Calculated properties

HSE06 hybrid DFT predicts that Ra₂PbO₄ (space group I4/mmm) has a cell volume per atom of 19 Å^3/atom.
r2SCAN meta-GGA gives Heusler ScPt₂Sn a cell volume per atom of 18 Å^3/atom. In experiments on ScPt2Sn (Fm-3m), the volume is 17.28 Å³/atom (diffraction).
r2SCAN meta-GGA predicts that TiZnAl2 (space group I-4m2) has a cell volume per atom of 15 Å^3/atom.
DFT (PBEsol) predicts that BaHf₃S₆ (space group C2/m) has a cell volume per atom of 25 Å^3/atom.
DFT (PBEsol) predicts that Pt₂AlSn₂ (space group P4̄m2) has a cell volume per atom of 23 Å^3/atom.
r2SCAN meta-GGA gives CsTa(PO4)2 (space group P21/m) a cell volume per atom of 17 Å^3/atom.
r2SCAN meta-GGA predicts that MgTiRuSn (space group F4̄3m) has a cell volume per atom of 16 Å^3/atom.
r2SCAN meta-GGA predicts that AuSb₆ (space group R3̄) has a cell volume per atom of 27 Å^3/atom.
r²SCAN+rVV10 predicts that LaSbTe (space group I4/mmm) has a cell volume per atom of 31 Å^3/atom.
DFT (PBE) gives LiN2 (space group I4/mmm) a cell volume per atom of 11 Å^3/atom.
r²SCAN+rVV10 gives KTlC₄ (space group Immm) a cell volume per atom of 20 Å^3/atom.
r²SCAN+rVV10 predicts that AuS (space group C2/m) has a cell volume per atom of 21 Å^3/atom.
r²SCAN+rVV10 gives CsBe₂Cl₅ (space group P31m) a cell volume per atom of 24 Å^3/atom.
r²SCAN+rVV10 predicts that Li₂B₂S₅ (space group Cmcm) has a cell volume per atom of 19 Å^3/atom. Measurements on it find a volume of 19.45 Å³/atom (diffraction).
DFT (PBEsol) predicts that LuReB₄ (space group Cmmm) has a cell volume per atom of 10 Å^3/atom.
r2SCAN meta-GGA predicts that SrSc₂ZrS₆ (space group P3̄1m) has a cell volume per atom of 26 Å^3/atom.